| crystal | space group | system | functional | remark | result | experiment |
|---|---|---|---|---|---|---|
| TaAlGe | P3_212 | - | r²SCAN | - | total magnetic moment per atom 0.00 Bohr magnetons per atom | - |
| Mg3CdTe4 | P-43m | (100) surface | the study of adsorption in HSE06 (starting from r²SCAN+rVV10's structures) | - | CO adsorption energy (HSE06) -0.24 eV | - |
| TaNi3Ir4 | I4/mmm | (112) surface | r²SCAN | - | work function 4.82 eV | - |
| ZrV3O9 | P-1 | - | r²SCAN+U | - | shear modulus 28 GPa; modulus of elasticity 68 GPa | - |
| InSbTe3 | R3m | - | r²SCAN+rVV10 | - | volumetric mass density 6.40 g/cm³; ΔE vs. competing phases 18 meV per atom; E_coh 2.85 eV atom⁻¹ | - |
| Dy6WO12 | R-3 | - | r²SCAN | - | equilibrium crystal shape (ECS) elongation 1; flatness of the Wulff construction 1.14; area fraction of the dominant facet family in the Wulff shape 65 %; Wulff-shape surface energy Σγ_hkl A_hkl/ΣA_hkl 1.02 J/m^2; E_f of a 5 nm nanoparticle -3.537 eV atom⁻¹; sphericity (Wulff construction) 0.853 | - |
| ordered Ba0.5Sr0.5O | R-3m | interstitial Be | r²SCAN | - | ΔV_rel(Be_i) 3.6 Å3; Be-induced change in net cell magnetic moment (one atom added) 0.00 μB | - |
| Na3Ca3AlP4 | P6_3mc | - | a fit to the RPA's screening (on r²SCAN's bands) | - | range-separation parameter 1.15 Å⁻¹ | - |
| fluorite-type NiSi2 | - | - | HSE06 | - | computed bandgap 0.00 eV | - |
| defect chalcopyrite MgGa2Se4 | - | - | HSE06 | - | computed bandgap 2.97 eV | band gap 2.96 eV (defect chalcopyrite-like, tetragonal, powder, 300 K, UV-Vis-NIR diffuse reflectance) |
| Zr3Ta2C5(10-110) surface | R-3m | - | r²SCAN | - | E_ads(F) from r2SCAN -1.377 eV | - |
| Tb2Pt9Ge3 | C2/c | - | HSE06 | 4f levels left out | computed bandgap 0.00 eV | - |